With PBEsol, we obtain for intermetallic RuFe2Pt [P4/mmm] (remark: not the ground state) a lowest q = 0 optical phonon frequency ν_opt (minus sign if imaginary) of 117.5 cm^-1. With PET-MAD-S 1.6+D3(BJ) (machine-learned potential), we obtain for cubic Ba2BiTaO6 [Fm-3m] (+0.75% uniaxial strain along [001]) (remark: without LO-TO splitting) a highest-frequency Γ mode without LO–TO splitting of 789 cm^-1. Calculations on SnHg3S4 (tin mercury sulfide) [P4/mmm] with LDA yield a V/N of 20 Å³ per atom. Calculations on Ti5WC3 (titanium tungsten carbide) [Cm] with GFN1-xTB (tight binding) yield a bulk modulus B of 209 GPa. Calculations on anatase HfO2 [I41/amd] with PBEsol yield a lowest q = 0 optical phonon frequency ν_opt (minus sign if imaginary) of 117.5 cm^-1. With GFN1-xTB (tight binding), we obtain for Ga2AlP3 [I-4m2] (+0.75% biaxial strain in the (001) plane) a lowest q = 0 optical phonon frequency ν_opt (minus sign if imaginary) of 87.92 cm^-1. With MACE-MPA-0 (machine-learned potential), we obtain for intermetallic NiCu4 [R-3m] ([1-100]–[0001] shear strain: +2.4%) a strain energy Es of 0.917 meV atom⁻¹ and a shear stress of 1.023 GPa. Calculations on Mn2Cu2GeSb [Pmm2] with PET-OMat-S (machine-learned potential) yield a V/N of 16 Å³ per atom. With MACE-MPA-0 (machine-learned potential), we obtain for ordered In0.2Al0.8Sb [R3m] an elastic stiffness coefficient c44 of 19.85 GPa, a VRH Poisson's ratio of 0.298, a Vickers hardness predicted by an empirical model of 3.442 GPa, a polycrystalline longitudinal sound velocity of 4.223 km/s, a transverse elastic wave velocity in the polycrystal of 2.264 km/s and a Debye temperature ΘD from the average sound velocity of 239.5 K. With RPBE, we obtain for Cu2ZnO4 (copper zinc oxide) [I41/a] (remark: doubtful: it includes the strain energy of another functional's geometry) a ΔEf of -0.4 eV atom⁻¹. With PBEsol, we obtain for CsPbI3 (cesium lead iodide) [Pm-3m] (cell parameters taken from CsPbBr3) a theoretical bandgap energy of 0.7 eV. Calculations on K3TaNb2O9 [Cm] with PBE (remark: doubtful: it includes the strain energy of another functional's geometry) yield a ΔEf of -2.6 eV atom⁻¹. Calculations on Nb2TaCN2 [Immm] ((001)-plane biaxial strain: +3%, cell clamped out of plane) with PBEsol yield a DOS near EF (about ±0.2 eV) of 0.467 states/eV per atom, a strain energy Es of 42.35 meV atom⁻¹ and a direction-averaged in-plane stress σip (positive for tension) of 19.94 GPa. Calculations on hydrophilite (CaCl2) with HSE06 yield a theoretical Eg^dir of 7.119 eV. In experiments on it, the band gap is 10.5 eV (single crystal, XPS and quantum yield). With PBEsol, we obtain for CaCd3Zn2S6 (calcium cadmium zinc sulfide) [P3m1] an electron effective mass m* of 0.17 m_0. Calculations on cubic LuH2 with SevenNet-l3i5 (machine-learned potential) yield a V/N of 11 Å³ per atom. Measurements on it find a volume of 10.62 Å³/atom (diffraction). With HSE06@PBE, we obtain for PbZrO3 (lead zirconium oxide) [Amm2] (biaxially strained by +1.6% in the (001) plane) a theoretical Eg^dir of 3.921 eV. Calculations on Ga2PSb [P3m1] with PBE yield a V/N of 25 Å³ per atom. Calculations on an atomically thin sheet of ordered Cd0.5Hg0.5Cl2 with PBE+D3 yield an EA of 5.1 eV. With PBEsol, we obtain for ordered Cd0.8Hg0.2Te [R3m] (biaxially strained by -1.6% in the (0001) plane) a strain energy Es of 4.393 meV atom⁻¹ and a direction-averaged in-plane stress σip (positive for tension) of -1.210 GPa. With PET-OMat-S (machine-learned potential), we obtain for Pt4Co2Ge3 (platinum cobalt germanide) [Amm2] a ΔEf of -0.3 eV atom⁻¹. Calculations on ordered Sn0.125Si0.875C [P3m1] with PBE0@PBE yield a theoretical Eg^dir of 4.167 eV. With RPBE, we obtain for CdZn2Ca3S3Se3 [P31m] a theoretical Eg^dir of 1.718 eV. Calculations on ordered GeZr0.5Ti0.5O4 [P-42m] with r2SCAN (remark: doubtful: it includes the strain energy of another functional's geometry) yield a ΔEf of -2.5 eV atom⁻¹.